With PET-OMat-S (machine-learned potential), we obtain for Y2GeMoS8 (space group I-4m2) a lowest optical phonon at the zone centre (negative if imaginary) of -47.63 cm⁻¹.
Calculations on VSe (vanadium(II) selenide) (space group P6₃/mmc, no. 194) with MACE-MPA-0 (machine-learned potential) (remark: not the ground state) yield a volume of 17.9 Å³/atom. In experiments on VSe (P63/mmc), the volume is 16.59 Å³/atom (diffraction).